We ran LDA on 1T-platinum diselenide (uniaxial [11-20] strain of +1%) and found that its density of states N(E) averaged over approximately EF ± 0.2 eV is 0.262 states/eV per atom, its average Fermi velocity is 3.875 10⁵ m/s, its energy difference ΔE with respect to the unstrained lattice is 0.719 meV per atom and its stress along the uniaxial loading direction (positive for tension) is 1.193 GPa.
When Sc5In3 (space group C2/m) is calculated with r²SCAN (remark: doubtful: it includes the strain energy of another functional's geometry), the formation energy from the elements is -0.47 eV/atom.
We ran MACE-MPA-0 (machine-learned potential) on Au8Zn2In (space group C2/m, #12) (remark: without LO-TO splitting) and found that its ω_max(Γ) is 148 cm-1.
We ran r²SCAN on BaMgNi5P2 (space group P4/mmm, #123) (+1% strain along the [110] axis, no transverse cell relaxation) and found that its calculated bandgap energy is 0.00 eV.
We ran SevenNet-0 (machine-learned potential) on K2MnFeC6N6 (space group Fm-3m, #225) and found that its formation energy from the elements is -0.21 eV/atom.
We ran GGA-PBEsol on Co2CuAl (space group P4/mmm, #123) and found that its compression modulus is 189 GPa.
We ran GGA-PBEsol on MoTa2Nb4 (space group C2/m) and found that its formation energy from the elements is -0.05 eV/atom.
We ran r²SCAN on La2ScNi9 (space group R-3m, #166) and found that its formation energy from the elements is -0.27 eV/atom.
When SrCuO2 (space group Cmmm, #65) is calculated with GGA-PBEsol, the compression modulus is 113 GPa.
We ran GGA-PBEsol on RhBO3 (space group R-3c, #167) and found that its calculated Eg^dir is 1.283 eV.
When Mn2Au5 (space group C2/m, #12) (magnetic moments reversed on every other (010) plane) is calculated with r²SCAN, the magnetic moment is 0.00 μB/atom.
We ran LDA on Na3AuS2 (space group R32, #155) and found that its atomic volume is 28.1 A^3/atom. When Na3AuS2 (R-3c) is measured, the volume is 23.31 Å³/atom (diffraction).
When Heusler VCo2Si is calculated with GGA-PBEsol, the formation energy from the elements is -0.48 eV/atom.
When MoAl5 (space group P321, #150) is calculated with SCAN, the density of states N(E) averaged over approximately EF ± 0.4 eV is 0.231 states/eV per atom.
When tin dioxide (SnO2) (space group Fd-3m, #227) (uniaxial [110] strain of -2.4%) is calculated with HSE06, the calculated bandgap energy is 3.69 eV. Experiment gives SnO2 (P42/mnm) a band gap of 3.6 eV (n-type).
When D022 VAl3 (space group I4/mmm) is calculated with r2SCAN+rVV10, the reflectivity at 589 nm is 53.59 %, the refractive index at a wavelength of 589 nm is 5.287, the absorption index k at 589 nm is 2.457, the refractive index at a wavelength of 193 nm is 1.102 and the absorption index k at 193 nm is 3.290.
We ran GGA-PBEsol on LiNaBi2Te4 (space group Cmmm) and found that its atomic volume is 29.9 A^3/atom.
When NbVN2 (space group P-6m2) is calculated with GGA-PBEsol, the density of states N(E) averaged over approximately EF ± 0.4 eV is 0.222 states/eV per atom and the energy relative to the ordered Imm2 structure is 17.77 meV per atom.
We ran r²SCAN on HfZrPt2Pd4 (space group P4/mmm, #123) ((110) in-plane biaxial strain of -0.8%) (remark: doubtful: the average over energy may be far from the value at the Fermi level itself, and can even change the other way) and found that its density of states N(E) averaged over approximately EF ± 0.2 eV is 0.237 states/eV per atom.
When Zr5Au3 (space group P4/mmm, #123) is calculated with HSE06, the atomic volume is 20.7 A^3/atom.
When Sn2Sb2O7 (space group C2/m, #12) is calculated with SevenNet-0 (machine-learned potential), the frequency of the lowest Γ-point optical mode (negative values denote imaginary frequencies) is 49.82 cm-1.
We ran PET-OMat-S (machine-learned potential) on uranium oxysulfide (UOS) (space group P4/nmm, #129) and found that its atomic volume is 16.2 A^3/atom. In the lab, UOS (P4/nmm) shows a volume of 16.43 Å³/atom (100 K, diffraction).
We ran GGA-PBEsol on Zn4Sn2SeTe5 (space group P3m1, #156) and found that its volumetric mass density is 6.901 g/cm^3, its mean nearest-neighbour (NN) spacing is 2.845 angstrom, its unit-cell edge length a is 4.102 angstrom, its c-axis lattice parameter is 20.08 angstrom and its average distance from the Zn site to its 6 nearest neighbors is 2.836 angstrom.
When Pb2VO4 (space group I4/mmm, #139) is calculated with r²SCAN, the volumetric mass density is 9.263 g/cm^3, the mean nearest-neighbour (NN) spacing is 2.123 angstrom, the unit-cell edge length a is 3.806 angstrom, the c-axis lattice parameter is 13.10 angstrom and the average distance from the Pb site to its 9 nearest neighbors is 2.700 angstrom.
We ran HSE06 on Ge3S2Te4 (space group P3m1, #156) ((0001) in-plane biaxial strain of +0.5%) and found that its calculated bandgap energy is 0.00 eV.
When SrCuMnGe2 (space group I-4m2, #119) (uniaxial [001] strain of +3%) is calculated with HSE06 (remark: doubtful), the atomic volume is 20.3 A^3/atom.
We ran rVV10 on PtV2S6 (space group C2/m, #12) (under 1.5 GPa pressure) and found that its density of states N(E) averaged over approximately EF ± 0.2 eV is 0.194 states/eV per atom.
When potassium hexafluoroaluminate (K3AlF6) (space group I4/mmm, #139) is calculated with rSCAN, the calculated Eg^dir is 6.306 eV.
When Ag3BiO4 (space group P-43m, #215) is calculated with AM05, the formation energy from the elements is -0.20 eV/atom.
When YCoGa5 (space group P4/mmm, #123) is calculated with GGA-PBEsol, the volumetric mass density is 7.085 g/cm^3, the mean nearest-neighbour (NN) spacing is 2.581 angstrom, the unit-cell edge length a is 4.158 angstrom, the c-axis lattice parameter is 6.729 angstrom and the average distance from the Y site to its 12 nearest neighbors is 2.947 angstrom. As measured, it has a = 4.213, c = 6.793 Å (HoCoGa5-type tetragonal, single crystal, 296 K, single-crystal X-ray diffraction).
We ran GGA-PBEsol on CoNi5 (space group P-62m, #189) and found that its volumetric mass density is 9.370 g/cm^3, its mean nearest-neighbour (NN) spacing is 2.447 angstrom, its unit-cell edge length a is 4.244 angstrom, its c-axis lattice parameter is 4.004 angstrom and its average distance from the Co site to its 12 nearest neighbors is 2.450 angstrom.
We ran mBEEF on Al3P2As (space group Immm) and found that its calculated bandgap energy is 0.00 eV.